Task: estimate the r2SCAN+rVV10 result for MgZn3Se4 in I-42m.
Answer: calculated electronic band gap 2.17 eV

Task: estimate the r2SCAN+rVV10 result for Ag₁₈Bi₅Se₁₈Ta in #1.
Answer: calculated electronic band gap 0.30 eV

Q: What does HSE give for cobalt dioxide (CoO₂) in #87?
A: The calculated electronic band gap is 1.79 eV.

Q: What does r2SCAN+rVV10 give for ruthenium tetraboride (RuB₄) in #58?
A: The calculated electronic band gap is 0.00 eV.

Q: What does HSE give for Mg5Se4S in Immm?
A: The calculated electronic band gap is 2.69 eV.

Task: estimate the HSE result for In₂SnTe₄ in #82.
Answer: calculated electronic band gap 0.70 eV

Task: estimate the HSE result for SrCoGe2O6 in C2/c.
Answer: calculated electronic band gap 3.60 eV

Task: estimate the r²SCAN result for Ba₄O₆Th in #167.
Answer: calculated electronic band gap 3.66 eV

Q: What does DD-r2SCANH with spin-orbit coupling give for KNaTe in #62?
A: The calculated electronic band gap is 3.67 eV.

Task: estimate the r²SCAN result for HfSn2 in P6222.
Answer: calculated electronic band gap 0.00 eV

Q: What does r2SCAN+D4 give for BiSbS3 in Pnma?
A: The calculated electronic band gap is 1.50 eV.

Q: What does optB86b-vdW give for ThOSe in P4/nmm?
A: The calculated electronic band gap is 0.77 eV.
Measurements on it find a band gap of 1.65 eV (single crystal, single-crystal optical absorption).

Task: estimate the HSE result for Gd15Bi16ScO48 in R3.
Answer: calculated electronic band gap 3.85 eV

Task: estimate the r2SCAN+U result for MnTi5Nb18O36 in P3.
Answer: calculated electronic band gap 0.12 eV

Task: estimate the r²SCAN result for BN₃Zr₄ in #12.
Answer: calculated electronic band gap 0.00 eV

Task: estimate the HSE result for MgO₅Te₂ in #60.
Answer: calculated electronic band gap 3.37 eV

Task: estimate the HSE result for SrEr2Se4 in Pnma (remark: 4f levels left out).
Answer: calculated electronic band gap 2.16 eV

Task: estimate the HSE result for CuIn₂PSe₂ in #119.
Answer: calculated electronic band gap 0.81 eV

Task: estimate the HSE result for CaSnSr in #62.
Answer: calculated electronic band gap 0.65 eV

Task: estimate the HSE result for Ge₁₅HfSe₈Te₈ in #1.
Answer: calculated electronic band gap 0.91 eV

Task: estimate the HSEsol result for magnesium sulfate (MgSO₄) in #63.
Answer: calculated electronic band gap 7.87 eV

Q: What does HSE give for Be₂MgP₂ in #164?
A: The calculated electronic band gap is 1.27 eV.

Task: estimate the an optimally tuned hybrid with spin-orbit coupling result for MoO₁₂Sc₆ in #148.
Answer: calculated electronic band gap 4.43 eV

Q: What does r²SCAN give for LiO₆Si₂Ti clinopyroxene in #15?
A: The calculated electronic band gap is 0.48 eV.